Calculated properties

We ran PBE on NaLuZr2O6 (Fm-3m) and found that its calculated Eg^dir is 2.203 eV.
When a sheet of WMoSe4 (-0.8% biaxial strain in its plane) is calculated with HSE06@PBE, the calculated Eg^dir is 2.043 eV.
When Hf3TiO8 (P-4m2) (P = 12 GPa) is calculated with PBE0, the calculated Eg^dir is 4.606 eV.
We ran LDA on Rb2O6IBr (R3m) (+0.5% (10-10) biaxial strain) and found that its calculated Eg^dir is 2.376 eV.
We ran LAK on In2GaAlAs4 (P3m1) and found that its calculated Eg^dir is 0.515 eV.
When Y2InGaO6 (P-6m2) (P = 2 GPa) is calculated with HSEsol, the calculated Eg^dir is 4.221 eV.
When NaLaAsI (P4/mmm) is calculated with LDA (remark: doubtful: the gap is so narrow that the bands may be crossed or inverted), the calculated Eg^dir is 0.059 eV.
We ran LAK on Y3NbO7 (Cmmm) and found that its calculated Eg^dir is 3.291 eV.
In the lab, unstrained HgSe (F-43m) shows a band gap of 0.0 eV (zero-gap material). We ran GW (G0W0 from PBE) on cinnabar-type HgSe (P3221) (+2.25% biaxial strain in the (0001) plane, other dimensions held) and found that its calculated Eg^dir is 1.395 eV.
When HgZnTe2 (P3m1) is calculated with PBEsol (remark: doubtful: the gap is so narrow that the bands may be crossed or inverted), the calculated Eg^dir is 0.067 eV.
When HfSiO4 (Cmmm) (shear strain of +3% between the [010] and [100] directions) is calculated with PBE, the calculated Eg^dir is 1.960 eV.
Measurements on unstrained Ga0.5In0.5P (alloy, F-43m) find a band gap of 1.98 eV. We ran PBE on InGaP2 (Cm) (+0.5% (001) biaxial strain) and found that its calculated Eg^dir is 1.148 eV.
We ran PBE0 on In2AsP (P-4m2) and found that its calculated Eg^dir is 1.284 eV.
We ran LAK on InScAl2O6 (Cm) and found that its calculated Eg^dir is 3.658 eV.
When BaSrHf2O6 (Amm2) is calculated with HSEsol, the calculated Eg^dir is 5.406 eV.
In the lab, Cd0.6Zn0.4Se (alloy, hexagonal wurtzite, P63mc) shows a band gap of 2.2 eV (film, 300 K, optical transmission). We ran TPSS on Cd3Zn2Se5 (R3m) (+1.5% (11-20) biaxial strain) and found that its calculated Eg^dir is 0.683 eV.
We ran HSE06@PBE on a 2D sheet of In5GaS6 and found that its calculated Eg^dir is 2.939 eV.
In the lab, unstrained Cd4SiS6 (monoclinic, Cc) shows a band gap of 2.75 eV. When Cd4SiS6 (Cc) (shear strain of +1.8% between the [010] and [100] directions) is calculated with HSE06+D3(BJ), the calculated Eg^dir is 2.673 eV.
As measured, unstrained LaAlO3 (R-3c) has a band gap of 5.6 eV (single crystal, optical measurement). We ran GW (G0W0 from PBE) on rhombohedral LaAlO3 (R-3c) (+2.25% uniaxial strain along [11-20]) and found that its calculated Eg^dir is 5.270 eV.
Experiment gives unstrained BPS4 (alloy, Ibam) a band gap of 3.3 eV (UV-vis-NIR spectroscopy). We ran GLLB-SC on BPS4 (I222) (+3.6% (001) biaxial strain) and found that its calculated Eg^dir is 3.818 eV.
Experimentally, TiO2 (anatase, I41/amd) at ambient pressure has a smallest direct gap of 3.5 eV. When α-PbO2-type TiO2 (P = 6 GPa) is calculated with B3LYP, the calculated Eg^dir is 4.587 eV.
When Ga2AlAsSb2 (Imm2) is calculated with r2SCAN, the calculated Eg^dir is 0.980 eV.
When SnPbO2 (P4mm) (-3% (001) biaxial strain) is calculated with HSE06, the calculated Eg^dir is 2.442 eV.
We ran PBE0@PBE on SnSiO4 (C2) (P = 1.5 GPa) and found that its calculated Eg^dir is 5.452 eV.
When HgZnSe2 (P3m1) is calculated with HSE06, the calculated Eg^dir is 0.622 eV.
We ran HSE06@PBE on K2TaNbO6 (P4mm) (+1.6% biaxial strain in the (001) plane, other dimensions held) and found that its calculated Eg^dir is 4.148 eV.
We ran HSE06@PBE on Ca2AlNbS6 (R3) and found that its calculated Eg^dir is 2.466 eV.
We ran PBE0@PBE on HfCl4 (P2/c) (+0.75% (001) biaxial strain) and found that its calculated Eg^dir is 6.268 eV.
Experiment gives unstrained WO3 (P21/c) a smallest direct gap of 3.5 eV (direct optical gap, photoelectrochemical). When hexagonal WO3 (P6/mmm) (uniaxial [0001] strain of -1.6%) is calculated with HSE06@PBE, the calculated Eg^dir is 2.936 eV.
In experiments on LiInS2 (Pna21), the band gap is 3.56 eV (298 K). We ran HSE06@PBE on LiInS2 (R3m) and found that its calculated Eg^dir is 1.627 eV.
When Zr3GeO8 (Cmmm) is calculated with HSE06, the calculated Eg^dir is 4.005 eV.
Measurements on CaTiO3 (orthorhombic perovskite, Pnma) at ambient pressure find a smallest direct gap of 3.5 eV (Gamma-Gamma, approximate). When cubic perovskite CaTiO3 (P = 16 GPa) is calculated with HSE03, the calculated Eg^dir is 3.745 eV.